Relaxed structures from a DFT study of Ir on Ga's site in Ga2O3 (R-3c)

They can include metastable forms and reference structures, such as a clean host or a free molecule. Learned potentials proposed many of the starting structures, and made any amorphous part.

A periodic cell (Ga75IrO114, charge +4, atomic moments summing to 1.9 μB), relaxed in r2SCAN:
190
Lattice="7.4783 10.0743 4.4812 12.4638 -1.4392 -4.4812 -4.9855 11.5135 -4.4812" pbc="T T T"
O 8.251 8.626 -7.819
O 5.835 10.13 -7.821
O 8.344 11.472 -7.821
Ir 7.476 10.077 -6.873
Ga 7.464 7.072 -6.419
Ga 4.884 11.59 -6.417
Ga 10.086 11.569 -6.418
O 9.202 4.476 -5.614
O 6.479 5.72 -5.59
O 11.468 5.778 -5.608
O 4.241 7.07 -5.611
O 9.196 7.105 -5.632
O 6.758 8.735 -5.607
O 1.759 8.771 -5.607
O 11.698 8.779 -5.611
O 4.045 10.074 -5.635
O 9 10.125 -5.611
O 1.763 11.383 -5.613
O 6.677 11.369 -5.604
O 11.749 11.391 -5.588
O 4.204 13.12 -5.59
O 9.191 13.052 -5.633
O 6.491 14.383 -5.612
O 11.466 14.372 -5.614
O 9.203 15.683 -5.606
Ga 7.478 4.296 -4.759
Ga 12.457 4.34 -4.788
Ga 0.02 8.633 -4.789
Ga 2.471 12.967 -4.759
Ga 12.484 12.968 -4.76
Ga 9.955 17.258 -4.788
Ga 4.94 8.629 -4.745
Ga 9.997 8.605 -4.747
Ga 7.493 12.999 -4.744
Ga 12.409 1.489 -4.24
Ga 9.964 5.744 -4.186
Ga 4.977 5.751 -4.177
Ga -2.426 10.097 -4.241
Ga 2.481 10.088 -4.186
Ga 12.471 10.074 -4.177
Ga 4.979 14.404 -4.175
Ga 9.985 14.398 -4.185
Ga 12.446 18.641 -4.239
Ga 7.473 10.079 -3.941
O 8.488 -0.024 -3.381
O 10.706 1.277 -3.351
O 8.232 3 -3.362
O 13.2 2.996 -3.371
O 5.965 4.32 -3.351
O 10.948 4.312 -3.37
O 3.245 5.634 -3.36
O 8.231 5.626 -3.367
O 13.211 5.62 -3.364
O 0.751 7.338 -3.365
O 5.746 7.343 -3.381
O 10.716 7.32 -3.364
O 3.469 8.649 -3.362
O 8.46 8.616 -3.367
O 13.439 8.632 -3.358
O -1.517 8.66 -3.369
O 10.708 9.945 -3.381
O 0.748 9.952 -3.371
O 5.715 9.955 -3.366
O 3.246 11.648 -3.368
O 13.219 11.646 -3.354
O -1.758 11.68 -3.354
O 8.252 11.661 -3.367
O 5.975 12.943 -3.381
O 0.969 12.961 -3.36
O 10.954 12.956 -3.367
O -1.777 14.251 -3.38
O 3.247 14.264 -3.353
O 8.245 14.261 -3.362
O 13.228 14.269 -3.36
O 5.746 15.964 -3.362
O 10.733 15.967 -3.372
O 15.719 16.003 -3.382
O 8.467 17.271 -3.364
O 13.482 17.272 -3.353
O 10.746 18.574 -3.37
Ga -2.471 7.211 -2.551
Ga 9.969 20.127 -2.55
Ga 4.986 2.881 -2.54
Ga 9.964 2.898 -2.533
Ga 14.931 2.893 -2.548
Ga 2.486 7.201 -2.537
Ga 7.468 7.172 -2.518
Ga 12.462 7.191 -2.536
Ga 0.016 11.512 -2.535
Ga 4.964 11.537 -2.518
Ga 9.996 11.524 -2.518
Ga 14.953 11.516 -2.542
Ga 2.492 15.829 -2.542
Ga 7.482 15.837 -2.536
Ga 12.45 15.82 -2.533
Ga 5.011 -0.003 -1.967
Ga 12.45 4.322 -1.951
Ga 0.005 8.649 -1.951
Ga 17.439 12.983 -1.968
Ga -0.02 17.252 -1.968
Ga 9.975 17.264 -1.95
Ga 2.485 4.324 -1.946
Ga 7.474 4.316 -1.935
Ga 4.973 8.632 -1.92
Ga 9.979 8.633 -1.921
Ga 14.954 8.631 -1.946
Ga 2.488 12.96 -1.937
Ga 7.476 12.967 -1.921
Ga 12.467 12.959 -1.937
Ga 4.99 17.276 -1.946
O 4.261 1.566 -1.132
O 1.491 2.866 -1.102
O 6.492 2.886 -1.118
O -0.77 4.199 -1.131
O 4.215 4.181 -1.113
O 9.214 4.197 -1.12
O 1.727 5.889 -1.123
O 6.716 5.89 -1.122
O 11.705 5.89 -1.123
O 16.69 5.875 -1.132
O 3.997 7.194 -1.123
O 8.984 7.2 -1.12
O 13.978 7.191 -1.125
O 1.734 8.509 -1.121
O 6.722 8.515 -1.13
O 11.711 8.505 -1.121
O 16.714 8.499 -1.101
O 4.232 10.21 -1.117
O 9.207 10.205 -1.131
O 14.212 10.201 -1.115
O 1.516 11.512 -1.121
O 6.502 11.512 -1.131
O 11.484 11.513 -1.124
O 16.455 11.549 -1.133
O 4.23 12.828 -1.12
O 9.215 12.821 -1.116
O 14.196 12.819 -1.115
O 1.742 14.526 -1.117
O 6.721 14.532 -1.122
O 11.7 14.523 -1.12
O 4.002 15.849 -1.116
O 8.991 15.833 -1.123
O 1.714 17.118 -1.133
O 6.725 17.15 -1.123
O 4.225 18.866 -1.101
O 6.509 20.156 -1.133
Ga 2.546 1.455 -0.364
Ga 17.407 10.118 -0.363
Ga 2.478 18.657 -0.365
Ga 4.977 5.755 -0.306
Ga 9.97 5.761 -0.294
Ga 2.493 10.076 -0.294
Ga 7.477 10.077 -0.285
Ga 12.469 10.073 -0.304
Ga 4.984 14.403 -0.307
Ga 9.969 14.394 -0.293
Ga 4.985 2.891 0.292
Ga 2.483 7.199 0.292
Ga 7.476 7.195 0.297
Ga 12.465 7.191 0.294
Ga 4.981 11.517 0.297
Ga 9.971 11.517 0.298
Ga 14.943 11.513 0.293
Ga 2.499 15.827 0.291
Ga 7.481 15.839 0.293
O 5.733 4.45 1.115
O 3.463 5.756 1.115
O 8.458 5.765 1.131
O 5.74 7.066 1.118
O 10.726 7.066 1.122
O 3.244 8.767 1.121
O 8.231 8.769 1.128
O 13.224 8.762 1.112
O 5.966 10.077 1.131
O 10.95 10.078 1.118
O 3.251 11.381 1.132
O 8.231 11.384 1.129
O 13.22 11.38 1.117
O 5.737 13.086 1.116
O 10.721 13.082 1.13
O 3.474 14.401 1.119
O 8.459 14.397 1.124
O 5.742 15.712 1.114
Ga 4.98 8.63 1.916
Ga 9.976 8.639 1.917
Ga 7.471 12.962 1.915
Ga 7.476 10.077 2.531
O 6.516 8.629 3.383
O 9.211 9.968 3.383
O 6.703 11.634 3.383

A periodic cell (Ga75IrO114, charge +1, atomic moments summing to 0.9 μB), relaxed in r2SCAN with forces of up to 0.18 eV/Å left:
190
Lattice="7.4783 10.0743 4.4812 12.4638 -1.4392 -4.4812 -4.9855 11.5135 -4.4812" pbc="T T T"
O 8.263 8.486 -7.856
O 8.45 11.536 -7.857
O 5.73 10.175 -7.848
Ir 7.473 10.074 -6.901
Ga 7.489 7.134 -6.448
Ga 4.931 11.548 -6.435
Ga 10.028 11.547 -6.438
O 9.215 4.45 -5.607
O 6.497 5.742 -5.602
O 11.484 5.761 -5.606
O 4.233 7.066 -5.606
O 9.215 7.068 -5.608
O 6.732 8.729 -5.594
O 1.745 8.764 -5.606
O 11.71 8.765 -5.605
O 4.016 10.075 -5.611
O 9.016 10.094 -5.589
O 1.744 11.383 -5.607
O 6.686 11.402 -5.579
O 11.728 11.387 -5.598
O 4.216 13.099 -5.599
O 9.213 13.074 -5.611
O 6.496 14.394 -5.606
O 11.481 14.387 -5.606
O 9.212 15.695 -5.606
Ga 7.48 4.308 -4.773
Ga 12.464 4.324 -4.782
Ga 0.008 8.633 -4.782
Ga 4.956 8.632 -4.761
Ga 9.99 8.607 -4.763
Ga 2.483 12.958 -4.771
Ga 7.492 12.984 -4.763
Ga 12.474 12.958 -4.771
Ga 9.966 17.264 -4.782
Ga 12.443 1.462 -4.203
Ga 9.969 5.748 -4.191
Ga 4.987 5.755 -4.188
Ga -2.465 10.078 -4.204
Ga 2.489 10.081 -4.19
Ga 12.468 10.073 -4.186
Ga 4.984 14.396 -4.185
Ga 9.981 14.393 -4.19
Ga 12.456 18.673 -4.211
Ga 7.477 10.082 -4.053
O 8.46 -0.008 -3.368
O 10.718 1.301 -3.357
O 8.233 3.004 -3.363
O 13.215 3.013 -3.365
O 5.967 4.318 -3.361
O 10.951 4.316 -3.366
O 3.252 5.63 -3.362
O 8.235 5.624 -3.364
O 13.218 5.629 -3.364
O 0.761 7.328 -3.364
O 5.746 7.334 -3.373
O 10.723 7.322 -3.361
O -1.502 8.636 -3.366
O 3.473 8.641 -3.362
O 8.46 8.626 -3.364
O 13.443 8.634 -3.361
O 0.757 9.947 -3.366
O 5.73 9.949 -3.359
O 10.72 9.944 -3.372
O 3.248 11.646 -3.364
O 13.221 11.642 -3.36
O -1.739 11.654 -3.355
O 8.247 11.654 -3.358
O 5.971 12.949 -3.369
O 0.978 12.956 -3.363
O 10.956 12.954 -3.364
O -1.743 14.268 -3.367
O 3.249 14.262 -3.36
O 8.242 14.262 -3.362
O 13.226 14.261 -3.363
O 5.746 15.96 -3.362
O 10.731 15.96 -3.366
O 15.725 15.957 -3.371
O 8.462 17.267 -3.364
O 13.456 17.261 -3.362
O 10.729 18.573 -3.367
Ga 4.986 2.881 -2.537
Ga 9.969 2.888 -2.536
Ga 14.95 2.89 -2.543
Ga -2.476 7.194 -2.544
Ga 2.494 7.196 -2.535
Ga 7.477 7.181 -2.528
Ga 12.465 7.196 -2.535
Ga 0.01 11.511 -2.536
Ga 4.975 11.526 -2.526
Ga 9.988 11.519 -2.525
Ga 14.955 11.512 -2.537
Ga 2.496 15.831 -2.539
Ga 7.481 15.832 -2.535
Ga 12.461 15.825 -2.537
Ga 9.966 20.136 -2.543
Ga 4.992 0 -1.952
Ga 12.46 4.322 -1.952
Ga 0.007 8.637 -1.952
Ga 17.447 12.958 -1.954
Ga -0.001 17.264 -1.954
Ga 9.973 17.264 -1.952
Ga 2.493 4.32 -1.948
Ga 7.477 4.315 -1.946
Ga 4.984 8.633 -1.933
Ga 9.977 8.634 -1.934
Ga 14.955 8.633 -1.947
Ga 2.492 12.955 -1.945
Ga 7.479 12.957 -1.933
Ga 12.468 12.953 -1.946
Ga 4.99 17.267 -1.949
O 4.235 1.568 -1.123
O 1.508 2.878 -1.12
O 6.494 2.881 -1.121
O -0.76 4.19 -1.123
O 4.227 4.187 -1.12
O 9.215 4.191 -1.122
O 1.737 5.887 -1.122
O 6.721 5.887 -1.124
O 11.707 5.888 -1.123
O 16.691 5.88 -1.127
O 4.005 7.195 -1.123
O 8.99 7.197 -1.122
O 13.977 7.194 -1.122
O 1.74 8.507 -1.123
O 6.725 8.508 -1.126
O 11.711 8.506 -1.123
O 16.698 8.502 -1.118
O 4.231 10.206 -1.119
O 9.213 10.203 -1.126
O 14.204 10.201 -1.118
O 1.515 11.512 -1.122
O 6.501 11.511 -1.125
O 11.486 11.512 -1.122
O 16.465 11.521 -1.124
O 4.231 12.824 -1.121
O 9.218 12.822 -1.119
O 14.201 12.819 -1.121
O 1.741 14.522 -1.121
O 6.724 14.523 -1.122
O 11.708 14.521 -1.123
O 4.008 15.832 -1.122
O 8.993 15.829 -1.123
O 1.735 17.133 -1.126
O 6.727 17.141 -1.123
O 4.235 18.839 -1.124
O 6.504 20.151 -1.123
Ga 2.502 1.441 -0.318
Ga 4.984 5.755 -0.298
Ga 9.972 5.758 -0.294
Ga 2.494 10.074 -0.294
Ga 7.48 10.074 -0.288
Ga 12.467 10.072 -0.296
Ga 17.437 10.086 -0.319
Ga 4.989 14.394 -0.298
Ga 9.973 14.392 -0.293
Ga 2.495 18.695 -0.32
Ga 4.986 2.883 0.291
Ga 2.489 7.198 0.294
Ga 7.479 7.193 0.295
Ga 12.466 7.192 0.294
Ga 4.985 11.515 0.297
Ga 9.974 11.514 0.297
Ga 14.951 11.512 0.292
Ga 2.499 15.823 0.29
Ga 7.485 15.833 0.293
O 5.742 4.448 1.118
O 3.473 5.759 1.116
O 8.461 5.757 1.119
O 5.743 7.066 1.116
O 10.729 7.066 1.118
O 3.249 8.765 1.119
O 8.234 8.764 1.12
O 13.22 8.762 1.118
O 5.967 10.075 1.12
O 10.952 10.074 1.118
O 3.25 11.382 1.122
O 8.236 11.382 1.122
O 13.219 11.383 1.12
O 5.744 13.081 1.118
O 10.728 13.083 1.121
O 3.477 14.388 1.118
O 8.461 14.392 1.12
O 5.747 15.7 1.116
Ga 4.987 8.634 1.934
Ga 9.972 8.634 1.937
Ga 7.479 12.952 1.939
Ga 7.478 10.072 2.537
O 6.501 8.63 3.363
O 9.215 9.945 3.364
O 6.717 11.639 3.367

A periodic cell (Ga75IrO114, charge +3, atomic moments summing to 2.8 μB), relaxed in r2SCAN with forces of up to 0.36 eV/Å left:
190
Lattice="7.4783 10.0743 4.4812 12.4638 -1.4392 -4.4812 -4.9855 11.5135 -4.4812" pbc="T T T"
O 8.254 8.624 -7.815
O 5.834 10.131 -7.816
O 8.351 11.472 -7.815
Ir 7.476 10.078 -6.875
Ga 7.468 7.071 -6.416
Ga 4.885 11.586 -6.416
Ga 10.085 11.569 -6.416
O 9.204 4.475 -5.611
O 6.481 5.72 -5.587
O 11.47 5.779 -5.604
O 4.244 7.069 -5.608
O 9.198 7.106 -5.629
O 6.762 8.736 -5.602
O 1.763 8.767 -5.604
O 11.7 8.777 -5.608
O 4.048 10.072 -5.629
O 8.998 10.122 -5.603
O 1.767 11.382 -5.61
O 6.679 11.368 -5.6
O 11.749 11.388 -5.587
O 9.191 13.049 -5.628
O 4.207 13.116 -5.587
O 6.493 14.381 -5.607
O 11.467 14.369 -5.61
O 9.205 15.68 -5.604
Ga 7.479 4.295 -4.757
Ga 12.458 4.34 -4.785
Ga 0.023 8.631 -4.785
Ga 2.474 12.966 -4.756
Ga 12.485 12.965 -4.756
Ga 9.957 17.255 -4.785
Ga 4.942 8.628 -4.739
Ga 10.002 8.602 -4.739
Ga 7.494 12.998 -4.739
Ga 12.413 1.488 -4.237
Ga 4.979 5.749 -4.173
Ga 9.968 5.743 -4.183
Ga -2.424 10.096 -4.238
Ga 2.483 10.086 -4.183
Ga 12.476 10.073 -4.173
Ga 4.982 14.404 -4.173
Ga 9.987 14.397 -4.183
Ga 12.449 18.642 -4.238
Ga 7.478 10.077 -3.94
O 8.491 -0.025 -3.377
O 8.236 2.998 -3.358
O 13.202 2.995 -3.367
O 5.969 4.32 -3.351
O 10.951 4.309 -3.369
O 3.246 5.634 -3.357
O 8.235 5.626 -3.365
O 13.214 5.619 -3.36
O 0.752 7.337 -3.361
O 5.748 7.341 -3.377
O 10.719 7.319 -3.359
O 3.472 8.648 -3.359
O 8.462 8.614 -3.363
O 13.442 8.63 -3.357
O -1.515 8.659 -3.367
O 10.713 9.944 -3.377
O 0.75 9.952 -3.368
O 5.72 9.956 -3.362
O 3.248 11.646 -3.364
O 13.219 11.645 -3.35
O 8.254 11.659 -3.362
O 5.977 12.942 -3.376
O 0.972 12.959 -3.358
O 10.955 12.955 -3.365
O -1.774 14.25 -3.377
O 3.25 14.262 -3.35
O 8.247 14.26 -3.358
O 13.23 14.269 -3.358
O 5.749 15.963 -3.357
O 10.737 15.965 -3.368
O 15.721 16.002 -3.378
O 8.471 17.27 -3.361
O 10.75 18.573 -3.367
O 10.71 1.277 -3.349
O -1.757 11.677 -3.349
O 13.484 17.273 -3.349
Ga 4.989 2.883 -2.538
Ga 9.966 2.896 -2.53
Ga 14.934 2.893 -2.546
Ga -2.469 7.211 -2.546
Ga 2.487 7.199 -2.531
Ga 7.472 7.17 -2.514
Ga 12.467 7.191 -2.531
Ga 0.018 11.512 -2.531
Ga 4.967 11.535 -2.513
Ga 9.999 11.522 -2.514
Ga 14.953 11.516 -2.539
Ga 2.495 15.828 -2.538
Ga 7.484 15.838 -2.531
Ga 12.453 15.819 -2.53
Ga 9.972 20.123 -2.546
Ga 5.015 -0.005 -1.964
Ga 17.441 12.982 -1.964
Ga -0.019 17.249 -1.964
Ga 2.487 4.322 -1.944
Ga 7.478 4.314 -1.934
Ga 12.452 4.321 -1.948
Ga 0.009 8.646 -1.948
Ga 4.976 8.629 -1.917
Ga 9.983 8.631 -1.918
Ga 14.957 8.629 -1.945
Ga 2.49 12.957 -1.934
Ga 7.478 12.966 -1.917
Ga 12.469 12.955 -1.934
Ga 4.992 17.275 -1.944
Ga 9.977 17.259 -1.948
O 4.263 1.563 -1.128
O 1.494 2.863 -1.096
O 6.494 2.884 -1.115
O -0.766 4.197 -1.128
O 4.217 4.179 -1.112
O 9.218 4.195 -1.118
O 1.728 5.886 -1.121
O 6.719 5.888 -1.118
O 11.706 5.887 -1.119
O 16.692 5.874 -1.129
O 4 7.192 -1.119
O 8.987 7.2 -1.114
O 13.982 7.19 -1.12
O 1.739 8.509 -1.119
O 6.724 8.514 -1.126
O 11.715 8.504 -1.119
O 16.717 8.498 -1.097
O 4.234 10.208 -1.114
O 9.209 10.202 -1.126
O 14.216 10.198 -1.112
O 1.517 11.51 -1.118
O 6.504 11.51 -1.126
O 11.486 11.511 -1.118
O 16.459 11.547 -1.128
O 4.232 12.828 -1.118
O 9.216 12.819 -1.114
O 14.199 12.818 -1.115
O 1.744 14.524 -1.115
O 6.722 14.53 -1.119
O 11.703 14.521 -1.118
O 4.004 15.849 -1.111
O 8.993 15.83 -1.119
O 1.715 17.117 -1.128
O 6.727 17.15 -1.12
O 4.226 18.865 -1.097
O 6.511 20.155 -1.128
Ga 2.549 1.454 -0.359
Ga 17.41 10.116 -0.359
Ga 2.478 18.656 -0.36
Ga 4.979 5.751 -0.301
Ga 9.972 5.759 -0.29
Ga 2.494 10.075 -0.29
Ga 7.479 10.075 -0.282
Ga 12.474 10.072 -0.301
Ga 4.985 14.403 -0.301
Ga 9.971 14.392 -0.289
Ga 4.99 2.89 0.293
Ga 2.485 7.198 0.295
Ga 7.479 7.193 0.299
Ga 12.468 7.19 0.295
Ga 4.983 11.517 0.3
Ga 9.976 11.516 0.3
Ga 14.946 11.512 0.294
Ga 2.501 15.824 0.294
Ga 7.484 15.839 0.295
O 5.737 4.448 1.121
O 3.465 5.755 1.117
O 8.461 5.765 1.135
O 5.743 7.064 1.122
O 10.729 7.067 1.125
O 3.248 8.766 1.125
O 8.234 8.767 1.133
O 13.228 8.76 1.117
O 5.968 10.076 1.133
O 10.955 10.078 1.122
O 3.255 11.381 1.135
O 8.235 11.384 1.133
O 13.224 11.38 1.121
O 5.739 13.085 1.122
O 10.722 13.081 1.135
O 3.477 14.398 1.121
O 8.46 14.394 1.125
O 5.745 15.712 1.117
Ga 4.984 8.628 1.92
Ga 9.98 8.639 1.92
Ga 7.473 12.96 1.92
Ga 7.479 10.075 2.532
O 6.519 8.628 3.386
O 9.213 9.967 3.386
O 6.706 11.63 3.386

A periodic cell (Ga31IrO48, charge +4, net moment 2 μB), relaxed in HSE06 with forces of up to 0.13 eV/Å left:
80
Lattice="-4.9855 -8.6352 0 -9.971 0 0 -4.9855 -2.8784 -8.9624" pbc="T T T"
Ga -14.958 -8.635 -8.669
Ga -10.041 -8.576 -8.727
Ga -7.498 -4.427 -8.733
Ga -12.381 -4.286 -8.729
O -13.934 -10.087 -7.86
O -16.723 -8.786 -7.861
O -9.237 -7.083 -7.857
O -14.201 -7.033 -7.862
O -11.479 -5.728 -7.86
O -9.189 -4.464 -7.858
O -9.154 -10.192 -7.827
O -11.732 -8.793 -7.832
O -6.456 -5.774 -7.838
O -14.168 -4.277 -7.795
O -6.549 -2.877 -7.775
O -11.714 -2.706 -7.835
Ga -12.443 -7.151 -7.032
Ga -7.518 -7.202 -7.031
Ga -9.935 -2.912 -7.039
Ir -4.974 -2.886 -6.86
Ga -17.279 -10.018 -6.4
Ga -12.571 -9.95 -6.391
Ga -14.98 -5.915 -6.406
Ga -9.968 -5.757 -6.421
O -8.257 -8.559 -5.654
O -8.375 -2.886 -5.678
O -15.62 -10.214 -5.588
O -10.763 -10.238 -5.614
O -13.255 -8.434 -5.583
O -15.974 -7.26 -5.588
O -10.96 -7.193 -5.615
O -8.224 -5.899 -5.616
O -13.239 -5.847 -5.646
O -10.715 -4.173 -5.614
O -5.675 -4.21 -5.632
O -13.443 -2.829 -5.65
Ga -9.951 -8.589 -4.77
Ga -12.433 -4.36 -4.764
Ga -7.525 -4.329 -4.759
Ga -14.954 -8.632 -4.707
Ga -12.461 -7.208 -4.177
Ga -7.465 -7.189 -4.178
Ga -9.991 -2.875 -4.171
Ga -5.002 -2.866 -3.888
O -11.464 -8.65 -3.391
O -9.195 -7.331 -3.371
O -11.725 -5.636 -3.367
O -6.719 -5.605 -3.387
O -8.995 -4.298 -3.376
O -4.008 -4.337 -3.376
O -11.732 -3.014 -3.388
O -6.758 -2.998 -3.359
O -4.201 -1.291 -3.364
O -6.496 -8.632 -3.34
O -14.197 -7.325 -3.335
O -9.219 -1.313 -3.347
Ga -9.971 -5.757 -2.576
Ga -5.004 -5.779 -2.556
Ga -7.495 -1.404 -2.551
Ga -2.458 -1.443 -2.553
Ga -14.957 -8.636 -1.915
Ga -9.937 -8.636 -1.941
Ga -12.481 -4.349 -1.94
Ga -7.497 -4.283 -1.939
O -3.259 -2.771 -1.151
O -8.195 -8.777 -1.081
O -13.211 -8.739 -1.098
O -10.677 -7.073 -1.137
O -5.776 -7.09 -1.07
O -13.475 -5.786 -1.091
O -8.485 -5.706 -1.142
O -10.756 -4.492 -1.14
O -5.752 -4.441 -1.148
O -8.247 -2.713 -1.09
O -10.927 -1.457 -1.08
O -5.948 -1.438 -1.147
Ga -12.387 -7.179 -0.385
Ga -7.547 -7.128 -0.384
Ga -9.991 -2.962 -0.379
Ga -4.99 -2.882 -0.291

A periodic cell (Ga31IrO48, charge +3, net moment 3 μB), relaxed in HSE06 with forces of up to 0.54 eV/Å left:
80
Lattice="-4.9855 -8.6352 0 -9.971 0 0 -4.9855 -2.8784 -8.9624" pbc="T T T"
Ga -14.954 -8.636 -8.672
Ga -10.024 -8.593 -8.716
Ga -7.486 -4.388 -8.717
Ga -12.395 -4.293 -8.716
O -13.945 -10.09 -7.859
O -16.716 -8.778 -7.859
O -9.232 -7.079 -7.854
O -14.2 -7.034 -7.86
O -11.481 -5.736 -7.855
O -9.191 -4.457 -7.854
O -9.112 -10.139 -7.806
O -11.728 -8.789 -7.839
O -6.461 -5.765 -7.84
O -14.189 -4.306 -7.804
O -6.597 -2.823 -7.806
O -11.716 -2.715 -7.839
Ga -12.446 -7.168 -7.03
Ga -7.509 -7.196 -7.03
Ga -9.952 -2.907 -7.031
Ir -4.978 -2.881 -6.868
Ga -17.323 -10.028 -6.411
Ga -12.563 -9.991 -6.41
Ga -14.975 -5.888 -6.41
Ga -9.969 -5.758 -6.424
O -15.651 -10.209 -5.597
O -10.761 -10.233 -5.62
O -13.247 -8.457 -5.596
O -8.251 -8.542 -5.636
O -15.965 -7.247 -5.595
O -10.958 -7.198 -5.613
O -13.236 -5.858 -5.636
O -8.226 -5.896 -5.614
O -10.723 -4.183 -5.614
O -5.699 -4.208 -5.622
O -8.418 -2.88 -5.637
O -13.445 -2.834 -5.621
Ga -9.95 -8.595 -4.763
Ga -12.435 -4.356 -4.762
Ga -7.521 -4.324 -4.763
Ga -14.954 -8.637 -4.726
Ga -12.462 -7.208 -4.181
Ga -7.467 -7.192 -4.181
Ga -9.978 -2.874 -4.181
Ga -4.984 -2.879 -3.954
O -11.465 -8.651 -3.389
O -9.196 -7.33 -3.366
O -11.719 -5.639 -3.364
O -6.717 -5.607 -3.389
O -8.992 -4.302 -3.366
O -4.001 -4.341 -3.364
O -11.723 -3.016 -3.387
O -6.74 -3 -3.363
O -4.208 -1.298 -3.362
O -6.496 -8.634 -3.349
O -14.195 -7.326 -3.348
O -9.215 -1.31 -3.349
Ga -9.969 -5.758 -2.566
Ga -5.002 -5.78 -2.547
Ga -7.487 -1.415 -2.546
Ga -2.462 -1.446 -2.548
Ga -14.955 -8.636 -1.927
Ga -9.941 -8.637 -1.94
Ga -12.476 -4.345 -1.94
Ga -7.491 -4.294 -1.94
O -8.2 -8.774 -1.093
O -13.212 -8.745 -1.101
O -10.685 -7.073 -1.135
O -5.764 -7.077 -1.101
O -13.464 -5.784 -1.093
O -8.475 -5.722 -1.135
O -10.748 -4.485 -1.136
O -5.749 -4.44 -1.143
O -3.252 -2.767 -1.143
O -8.244 -2.72 -1.094
O -10.933 -1.457 -1.1
O -5.95 -1.438 -1.142
Ga -12.398 -7.187 -0.364
Ga -7.519 -7.147 -0.365
Ga -9.992 -2.942 -0.366
Ga -4.983 -2.881 -0.296

A periodic cell (Ga31IrO48, charge +2, net moment 2 μB), relaxed in HSE06 with forces of up to 0.40 eV/Å left:
80
Lattice="-4.9855 -8.6352 0 -9.971 0 0 -4.9855 -2.8784 -8.9624" pbc="T T T"
Ga -14.956 -8.645 -8.673
Ga -9.986 -8.625 -8.673
Ga -7.488 -4.384 -8.718
Ga -12.438 -4.303 -8.691
O -13.936 -10.092 -7.852
O -9.024 -10.094 -7.851
O -16.698 -8.762 -7.855
O -14.193 -7.062 -7.858
O -6.479 -5.769 -7.858
O -11.477 -5.745 -7.854
O -9.19 -4.449 -7.852
O -11.721 -8.791 -7.837
O -9.223 -7.067 -7.85
O -14.169 -4.406 -7.8
O -6.588 -2.821 -7.823
O -11.703 -2.731 -7.84
Ga -12.442 -7.174 -7.031
Ga -7.496 -7.192 -7.028
Ga -9.956 -2.899 -7.033
Ir -4.986 -2.894 -6.877
Ga -17.366 -10.028 -6.445
Ga -12.538 -9.995 -6.396
Ga -14.948 -5.853 -6.438
Ga -9.968 -5.756 -6.427
O -15.677 -10.206 -5.605
O -10.759 -10.199 -5.591
O -13.246 -8.465 -5.591
O -8.236 -8.523 -5.618
O -15.949 -7.219 -5.598
O -10.953 -7.193 -5.612
O -13.218 -5.875 -5.617
O -8.229 -5.888 -5.612
O -10.725 -4.184 -5.614
O -5.713 -4.229 -5.624
O -8.421 -2.878 -5.631
O -13.46 -2.845 -5.625
Ga -9.953 -8.598 -4.776
Ga -12.442 -4.352 -4.765
Ga -7.512 -4.324 -4.763
Ga -14.964 -8.632 -4.743
Ga -12.466 -7.203 -4.181
Ga -7.468 -7.19 -4.187
Ga -9.979 -2.873 -4.191
Ga -4.994 -2.861 -3.98
O -11.47 -8.642 -3.381
O -6.498 -8.631 -3.353
O -9.203 -7.325 -3.364
O -11.718 -5.632 -3.364
O -6.721 -5.609 -3.379
O -8.996 -4.306 -3.371
O -4.012 -4.328 -3.369
O -11.724 -3.012 -3.391
O -6.742 -2.999 -3.354
O -9.22 -1.311 -3.362
O -4.209 -1.294 -3.353
O -14.2 -7.323 -3.35
Ga -9.975 -5.756 -2.56
Ga -2.465 -1.442 -2.551
Ga -5 -5.776 -2.536
Ga -7.492 -1.412 -2.542
Ga -14.956 -8.637 -1.929
Ga -9.957 -8.634 -1.931
Ga -12.473 -4.337 -1.938
Ga -7.487 -4.301 -1.935
O -13.214 -8.765 -1.125
O -8.207 -8.767 -1.094
O -10.713 -7.073 -1.123
O -5.761 -7.078 -1.11
O -13.456 -5.768 -1.113
O -8.475 -5.733 -1.134
O -10.739 -4.47 -1.138
O -5.749 -4.454 -1.125
O -3.26 -2.762 -1.145
O -8.244 -2.738 -1.106
O -10.941 -1.457 -1.116
O -5.958 -1.441 -1.13
Ga -7.505 -7.15 -0.356
Ga -12.449 -7.198 -0.33
Ga -9.982 -2.925 -0.344
Ga -4.992 -2.887 -0.292
